Calculated properties

compound & space group & theory & formation energy [eV per atom] & lab value \\
\hline
ordered Sr$_{0.5}$Ca$_{0.5}$UO$_{4}$ & #11 & r²SCAN & -3.46 & - \\
Zr2NiSi4SbTe & Cmmm & r²SCAN & -0.62 & - \\
triiron silicide & #223 & r²SCAN & -0.22 & Fe3Si (Fm-3m): formation enthalpy = -103 kJ/mol, or -0.267 eV per atom (at 298 K, by metal solution calorimetry) \\
Al$_{6}$O$_{12}$SeSr$_{4}$ & #217 & HSE06 & -3.10 & - \\
Al$_{4}$Cd$_{5}$S$_{11}$ & #5 & r2SCAN+rVV10 & -1.02 & - \\
NaP$_{4}$Si$_{3}$Sn & #12 & r2SCAN+rVV10 & -0.26 & - \\
sulfur & #154 & r2SCAN+rVV10 & 0.02 & S (monoclinic, P21/c): formation enthalpy = 0.297 kJ/mol (298 K, relative to rhombic sulfur) \\
Ga$_{2}$Pd & #229 & r²SCAN & -0.40 & - \\
As$_{2}$GeTe$_{4}$ & #186 & rev-vdW-DF2 & 0.00 & - \\
Hf3C2As2 & P-3m1 & r²SCAN & -0.80 & - \\
NbO$_{6}$Tc & #113 & r2SCAN+rVV10 & -2.04 & - \\
RbAsN2 & Cmce & r²SCAN & 0.01 & - \\
Ba$_{3}$O$_{12}$Sc$_{2}$Te$_{2}$ & #187 & r²SCAN & -2.48 & - \\
B$_{2}$CdNi$_{3}$ & #180 & r²SCAN & -0.20 & - \\
As$_{22}$InMoSe$_{24}$Te$_{12}$ & #1 & r2SCAN+rVV10 & -0.12 & - \\
B$_{4}$Mo$_{2}$V & #71 & r²SCAN & -0.61 & - \\